DFT results

| compound | space group | case | measured | theory | result |
|---|---|---|---|---|---|
| Br3InMn | Pnma | - | - | a study of an altermagnet's splitting in HSE06 (with r²SCAN+U+rVV10's k-mesh correction) | HSE06 mean altermagnetic band splitting 0.005 eV |
| B4CN4 | Cm | - | - | PBE | volume per atom 12 Å^3/atom |
| CuRe2Ti4 | I4mm | - | - | r2SCAN | enthalpy of formation -0.3 eV per atom |
| Mn3O4 | I41/amd | double counting: following, kelvin: 600 | - | PBEsol+DMFT at 600 K, paramagnetic | PM-state E_gap (DMFT) 2.2 eV; maximum persistent local magnetic moment along one axis in the paramagnetic state (DMFT) 4.8 μ_B; highest DMFT-calculated instantaneous local moment along the quantization axis 4.82 μ_B |
| ordered Zr0.5Ti0.5O2 | Pnc2 | - | Zr0.5Ti0.5O2 (alloy, Pbcn): band gap = 3.65 eV (diffuse reflectance at room temperature) | r2SCAN | calculated energy band gap 3.6 eV |
| Ga4Re | Im-3m | - | - | r2SCAN | enthalpy of formation -0.1 eV per atom |
| CoNiBe2 | Fm-3m | - | - | PBEsol, quasi-harmonic to first order | orientationally averaged linear TEC α at room temperature (GGA-PBEsol) 9.4 ppm/K; PBEsol mean coefficient of linear thermal expansion (CLTE) between 300 and 1000 K 11.4 ppm/K; mode-averaged Grüneisen parameter at room temperature calculated with the PBEsol functional 1.51 |
| GeSbO3Br | R3m | - | - | r²SCAN+rVV10 | volume per atom 23 Å^3/atom |
| CaHfO6Sc2 | R3 | - | - | r2SCAN | enthalpy of formation -3.7 eV per atom |
| HNaO4U | R3m | - | - | r²SCAN+rVV10 | calculated smallest direct gap 2.58 eV |
| O6Ra2Sr | Immm | - | - | HSE06 | enthalpy of formation -1.8 eV per atom |
| Ba2O5W | Pnma | - | - | r2SCAN | total magnetic moment per atom 0.0 Bohr magnetons per atom |